First-principles data

Pb2Ge2SSe7 (Cm), on the lattice of Sn2Ge2SSe7 by rev-vdW-DF2 → density of states within about 0.4 eV of the Fermi level 0.470 states/eV per atom
Mg$_{3}$B$_{2}$MnO$_{8}$ (Pmc2$_{1}$, #26) by PBE+U → lattice constant a 3.079 Å, lattice constant b 9.459 Å, lattice constant c 9.350 Å
YNbO$_{4}$ (I4$_{1}$md, #109) by MS2 (remark: doubtful: it includes the strain energy of another functional's geometry) → formation energy -3.25 eV per atom
LiC$_{12}$ (P6/mmm, #191), +2.4% uniaxial strain along [1-100] by LDA (remark: doubtful: it includes the strain energy of another functional's geometry) → energy relative to the unstrained cell 22.78 meV/atom
tetragonal GeO$_{2}$ by rigid-ion Morse (force field) → shear modulus (Hill average) 164.2 GPa, Young's modulus (Hill average) 412.4 GPa, elastic constant C11 435.1 GPa, elastic constant C12 184.0 GPa, elastic constant C13 184.4 GPa, elastic constant C33 576.8 GPa; vs experiment: shear modulus = 150.8 GPa (rutile structure, 298 K, isotropic average), Young's modulus = 378 GPa (tetragonal, isotropic average), C11 = 337.2 GPa (single crystal, ultrasonics), C12 = 188.2 GPa (rutile structure, 298 K), C13 = 187.4 GPa (single crystal, ultrasonics), C33 = 599.4 GPa (single crystal, ultrasonics)
CaSrTi2O6 (P4/mmm) by GGA-PBE → density 4.435 g/cm³, mean distance to the nearest neighbour 2.109 Å, lattice constant a 3.911 Å, lattice constant c 7.819 Å, mean distance from the Ca site to its 12 nearest neighbours 2.745 Å
Au$_{2}$In (I4/mmm, #139) by GGA-PBEsol → lowest optical phonon at the zone centre (negative if imaginary) 84.01 cm⁻¹
TaNbO$_{5}$ (Pm, #6), +1.5% uniaxial strain along [001] by MACE-MPA-0 (machine-learned potential) → volume 14.4 Å³ per atom
CdMgSn$_{2}$O$_{6}$ (R3, #146), +2.4% biaxial strain in the (11-20) plane, other dimensions held by GGA-PBE → hole mass (harmonic mean over directions) 2.485 m_e, energy relative to the unstrained cell 12.19 meV/atom, mean in-plane stress, positive in tension 6.121 GPa
GaIn$_{2}$Sb$_{3}$ (Cmcm, #63) by vdW-DF-C09 (remark: doubtful: it includes the strain energy of another functional's geometry) → formation energy 0.15 eV per atom
V$_{6}$AuSi (Pm$\bar{3}$, #200) by MACE-MPA-0 (machine-learned potential) → lowest optical phonon at the zone centre (negative if imaginary) 101.2 cm⁻¹
CoPtCu (I4mm, #107) by GGA-PBEsol → magnetic moment 0.73 μB per atom
CoSn$_{2}$P$_{2}$O$_{10}$ (P2$_{1}$/c, #14) by PBE+U → magnetic moment 0.20 μB per atom
Nb2SeS (P-6m2) by GGA-PBEsol → volume 16.2 Å³ per atom
Ti$_{2}$SiGe (Pmmm, #47), -1.5% biaxial strain in the (001) plane, other dimensions held by PET-OMAD-S (machine-learned potential) → energy relative to the unstrained cell 7.871 meV/atom, mean in-plane stress, positive in tension -5.837 GPa
MgHfAgTl (F$\bar{4}$3m, #216) by GGA-PBE → lowest optical phonon at the zone centre (negative if imaginary) 87.19 cm⁻¹
Mo$_{2}$SSe$_{3}$ (Imm2, #44), +1% biaxial strain in the (010) plane by rev-vdW-DF2 → volume 20.2 Å³ per atom
cubic AlP, +0.75% uniaxial strain along [001] by HSE → computed band gap 2.29 eV; vs experiment: unstrained AlP (F-43m): band gap = 2.45 eV (300 K, indirect)
GaAl$_{3}$B$_{4}$N$_{8}$ (Pmm2, #25) by PBE+D3(BJ) → lattice constant a 2.811 Å, lattice constant b 6.095 Å, lattice constant c 10.03 Å, density 2.958 g/cm³, mean distance to the nearest neighbour 1.577 Å
TiSiO$_{4}$ (C2, #5), +0.5% biaxial strain in the (001) plane by GGA-PBEsol → lattice constant a 5.626 Å, lattice constant b 9.745 Å, lattice constant c 9.042 Å, density 1.875 g/cm³, mean distance to the nearest neighbour 1.668 Å, shortest distance from Ti to its first shell of neighbours 1.802 Å
CuAlO$_{2}$ (R$\bar{3}$m, #166), on the lattice of CuRhO2 by GGA-PBEsol → static dielectric constant 11.0; vs experiment: unstrained CuAlO2 (R-3m): static permittivity = 5.5 (single crystal, along c, polarized infrared reflectance)
Cr$_{2}$OSI$_{2}$ (Pmm2, #25) by HSEsol → magnetic moment 1.00 μB per atom
1T''-NbTe$_{2}$, +0.8% biaxial strain in the (001) plane by r²SCAN+D3(BJ) → volume 26.6 Å³ per atom; vs experiment: unstrained NbTe2 (C2/m): volume = 26.20 Å³/atom (diffraction)
SnBiSbTe$_{4}$, nanosheet, +3% uniaxial strain in its plane, at right angles to a shortest lattice vector by HSE06@PBE → computed band gap 0.82 eV
AuNiBi$_{2}$ (P$\bar{3}$m1, #164), on the lattice of PdNiBi2 by RPBE → density of states within about 0.2 eV of the Fermi level 0.422 states/eV per atom, mean Fermi velocity 6.912 10⁵ m/s
Ca$_{2}$AlBiO$_{6}$ (Fm$\bar{3}$m, #225), at 6 GPa by r²SCAN (remark: doubtful) → computed band gap 1.64 eV
LiCaCrF6 (P-31c), no spin by GGA-PBEsol → lattice constant a 5.072 Å, lattice constant c 9.769 Å, density 3.251 g/cm³, mean distance to the nearest neighbour 1.953 Å; vs experiment: LiCaCrF6 (P-31c): a = 5.09, c = 9.72 Å (powder X-ray diffraction)
Sr2TiRuO6 (P4/mmm) by GGA-PBEsol (remark: doubtful) → volume 11.8 Å³ per atom
Ta2MoHg (Fm-3m) by GGA-PBEsol (remark: without LO-TO splitting) → highest zone-center phonon 188 cm⁻¹
TlGaTeSe (Ama2, #40) by GGA-PBE (remark: doubtful: the gap is so narrow that the bands may be inverted) → electron effective mass 0.40 electron masses
Mg$_{2}$HfSiO$_{6}$ (R3, #146) by HSE03 → computed band gap 6.49 eV
TiCuAl$_{2}$ (P4/mmm, #123) by EAM (force field) (remark: doubtful: it relaxed to a cell whose proportions differ from the given one's by over 8%) → elastic constant C44 47.20 GPa, Poisson's ratio (Hill average) 0.303, longitudinal speed of sound in a polycrystal 5.382 km/s, transverse speed of sound in a polycrystal 2.863 km/s, elastic Debye temperature 379.4 K